DFT results

NbMo3S4Se4 (Cm), sheet, 1 layer by r2SCAN+D3(BJ) → cleavage energy 0.47 J/m2
MgZn2Se3 (#119), Cu_Mg, 11.1% Cu by r2SCAN+rVV10 → net spin moment of the cell 1 μB, largest spin moment on one atom 0.324 μB
ordered InAs0.5Sb0.5 (#129), (101) surface, 8.5 Å film by r2SCAN+D3(BJ) → work function 4.12 eV
CeRuSi3 (#107), (100) surface, 6.2 Å film by r2SCAN+SOC → work function 4.08 eV
Zr3NbBi (#12), (001) surface, 11.0 Å film by DFT-HSE06 (remark: doubtful: it includes the strain energy of another functional's geometry) → surface energy 0.89 J/m2
TaMoS4 (#7), isolated sheet, 2 layers by r2SCAN+D3(BJ) → density of states within about 0.2 eV of the Fermi level 0.451 states/eV per atom
Pt2Si3 (#194), Co_Si (4-fold site), 1 in 18 by MACE-MPA-0 (machine-learned potential) → substitution energy 0.41 eV
WSSe (#6) by rev-vdW-DF2 → calculated widest gap near the Fermi level 0.921 eV, calculated gap between filled and empty levels 0.921 eV; vs experiment: WSSe (P3m1): optical gap 1.89 eV (film, 1 layer, 4 K, reflectance contrast and photoluminescence)
Co2CuAl3 (#123), (101) surface, 13.4 Å film by DFT-r2SCAN (remark: doubtful: the cells may be in different spin or electronic states, so their differences needn't come from the stated change) → work function 4.11 eV
Sr3Ga3Ge2TaO14 (#150) by DFT-r2SCAN → calculated widest gap near the Fermi level 4.277 eV, calculated gap between filled and empty levels 4.277 eV
CaMgFe6O10 (Amm2) by DFT-PBEsol → density of states within about 0.4 eV of the Fermi level 0.607 states/eV per atom, spin polarisation near the Fermi level -78.72 %, largest spin moment on one atom 3.650 μB
Pb3Sn2SeTe4 (#139), (110) surface, 12.6 Å film by HISS → ionization energy 4.51 eV